DFT results

Within PET-OMat-S (machine-learned potential), Zr$_{2}$FePd$_{3}$ in R$\bar{3}$m, #166 is found to have a bulk modulus B$_{0}$ of 147 GPa.
Within PET-OMAD-S (machine-learned potential), AuScSTe in R3m (remark: without LO-TO splitting) is found to have an ω$_{max}$(Γ) of 395 cm^-1.
Within PBE, SnTiO$_{3}$ in Amm2, #38 (2.5 GPa) is found to have a mean atomic volume of 13 Å³ per atom.
Within PET-OMat-S (machine-learned potential), NbTi$_{2}$C$_{2}$Si in P$\bar{6}$m2, #187 is found to have a bulk modulus B$_{0}$ of 196 GPa.
Within r2SCAN, MgNb$_{2}$O$_{6}$ in P4$_{2}$/mnm, #136 (remark: doubtful: it includes the strain energy of another functional's geometry) is found to have a formation energy per atom of -2.9 eV/atom. When MgNb2O6 (Pbcn) is measured, the formation enthalpy is -2576 kJ/mol (powder, DSC heat of reaction of MgO with Nb2O5).
Within PBE, defect chalcopyrite ZnGa$_{2}$Se$_{4}$ in I$\bar{4}$, #82 (+2% (001) biaxial strain) is found to have a lowest optical phonon frequency at Γ (imaginary shown as negative) of 77.26 cm^-1, an average high-frequency dielectric constant of 7.631 and a long-wavelength refractive index n$_{∞}$ averaged over polarisation directions of 2.763.
LiAgGa$_{2}$S$_{4}$ in I$\bar{4}$2m, #121 (-1.2% (001) biaxial strain) was studied in PBEsol (remark: doubtful), where its orientationally averaged effective hole mass (harmonic average) equals 0.840 m0.
Within LDA, HfTiO$_{4}$ in Pmc2$_{1}$, #26 is found to have a formation energy per atom of -3.5 eV/atom. In the lab, HfTiO4 (orthorhombic alpha-PbO2 type, disordered, Pbcn) shows a formation enthalpy of -2034 kJ/mol (powder, 298 K, oxide-melt solution calorimetry with tabulated oxide enthalpies).
TiAuAg2 in P4/mmm was studied in PET-OMat-S (machine-learned potential), where its lowest optical phonon frequency at Γ (imaginary shown as negative) equals 108.7 cm^-1.
AuAlTe2 in P3m1 (-3.6% biaxial strain in the (0001) plane, other dimensions held) was studied in r2SCAN+D3(BJ), where its mean density of states in a window of roughly ±0.2 eV centred on E$_{F}$ equals 0.236 states/eV per atom and its avg. Fermi velocity v$_{F}$ equals 3.486 10⁵ m/s.
Within PBE, KNaH$_{2}$Te$_{2}$ in Pm, #6 (uniaxially strained by +1.2% along [010]) is found to have a mean atomic volume of 29 Å³ per atom.
TiSiO$_{4}$ in Imm2, #44 (7.5 GPa) was studied in PBE, where its CBM effective mass equals 3.09 m0.
Within PBE, SiSn in R$\bar{3}$m, #166 (+2% (11$\bar{2}$0) biaxial strain) (remark: without LO-TO splitting) is found to have an ω$_{max}$(Γ) of 410 cm^-1.
Within LDA, AgZnH$_{2}$ in P4/mmm, #123 (remark: doubtful: it includes the strain energy of another functional's geometry) is found to have a formation energy per atom of 0.5 eV/atom.
Within PBE, KAgO in I4/mmm, #139 is found to have a CBM effective mass of 0.59 m0.
Within HSE06, EuO in Fm$\bar{3}$m, #225 (uniaxially strained by +1% along [111]) is found to have a magnetic moment of 3.5 μ_B/atom. In experiments on unstrained EuO (Fm-3m), the saturation moment per atom is 3.4 μB (ground state).